DFT results

Al$_3$As$_2$Sb (space group P3m1), (10-10) biaxial strain, ε = +0.5% by r2SCAN+rVV10 (remark: doubtful) -> m$_e$* 0.33 m0
NaO$_4$I (space group I4$_1$/a) by DFT (LDA) -> average volume per atom 13 Å³/atom; vs experiment: volume 14.18 Å³/atom (diffraction)
ScIn3O6 (space group R3) by PBE0 -> computed direct gap E$_g$,dir 4.268 eV
cubic PbCsF$_3$ by DFT (PBEsol) -> crystallographic density D$_x$ 5.937 g/cm3, mean distance to the closest neighbouring atom 2.603 Å, unit-cell edge length a 4.807 Å, mean Pb-site bond distance (CN = 6) 2.403 Å; vs experiment: density 6 g/cm³, a = 4.803 Å (298 K, neutron powder diffraction)
SiTe$_2$ (space group I-42d) by DFT (PBEsol) -> average volume per atom 32 Å³/atom
HfSi$_2$N$_4$ (space group R3m), (11-20) biaxial strain, ε = -2% by DFT (PBEsol) -> c-axis length 14.49 Å, crystallographic density D$_x$ 6.996 g/cm3, mean distance to the closest neighbouring atom 1.853 Å, distance from hafnium to the closest atom in its first coordination shell 1.966 Å, d$_{max}$ from Hf to its first coordination shell 2.117 Å, out-of-plane strain ε$_⊥$ for the (11-20) orientation 1.987 %
WMoSe4, sheet by DFT (r2SCAN) -> computed E$_{gap}$ 1.6 eV
BaTaO3 (space group Pm-3m) by LAK -> N(E) within ~0.2 eV of E$_F$ 0.255 states/eV per atom